Fe5Nb(PO4)6 (#146) by r2SCAN+U => G-modulus 49 GPa, Young's modulus E 132 GPa
BiThTe (#129), (110) slab by r2SCAN+rVV10 => surface energy 0.77 J/m2
CsCoP (#129) by r2SCAN+rVV10 => mass per unit volume 4.32 g/cc, energy relative to competing phases -4 meV/atom, atomisation energy per atom 3.60 eV atom⁻¹, electronic density of states at the Fermi level N(EF) 0.45 per eV per atom
Al2VO5 (#63) by r2SCAN+U => calculated EP at the smallest direct gap 0.00 eV, calculated absorption onset relative to the band gap 0.77 eV, birefringence Δn at 589 nm 0.151, refractive index at a wavelength of 589 nm 2.15
Mg2Al2Se5 (#164) by r2SCAN+rVV10 => mass per unit volume 3.97 g/cc, energy relative to competing phases 17 meV/atom, atomisation energy per atom 3.94 eV atom⁻¹
La2SnSe (I41/amd) by Boltzmann equation in the hybrid HSE06 => coherence (tunnelling) conductivity normalised to total κL at room temperature (HSE06 + BTE) 2.25 %, mean relative phonon linewidth at room temperature (BTE, HSE06) 0.72 %
wolframite InNbO4 by r2SCANh (remark: without LO-TO splitting) => highest optical phonon frequency at Γ 824 1/cm; vs experiment: highest zone-centre phonon = 817 cm⁻¹ (powder, Raman spectroscopy)
Fe8Co2Ge (#12) by r²SCAN => mean atomic volume 11.8 Å³/atom
Ti4GeN2 (#63) by r²SCAN => line resistivity at 8 nm linewidth and 300 K (square cross-section, r2SCAN with any spin-orbit coupling correction) 37.5 μΩ cm, Drude relaxation time at room temperature (r2SCAN, with any spin-orbit correction) 13.1 fs, phonon-limited resistivity at 77 K from the Ziman formula (r2SCAN, including any spin-orbit correction) 3.46 μΩ cm, unscreened plasma frequency (r2SCAN, spin-orbit corrected where applicable) 2.93 eV, relative increase in electron-phonon resistivity with temperature at room temperature in r²SCAN (spin-orbit correction included, if any) 0.431 % per K, ratio of the resistivity along the least conductive direction to that along the most conductive 2.95
AgCuTiTe3 (#12) by r2SCAN+rVV10 => max. principal κL (300 K, BTE, r2SCAN) 2.16 W m⁻¹ K⁻¹
RbSrNb2O6 (#123) by r²SCAN => G-modulus 111 GPa, Young's modulus E 280 GPa
CaLa2Se4 (I-42d) by r2SCAN+rVV10 => K0 62 GPa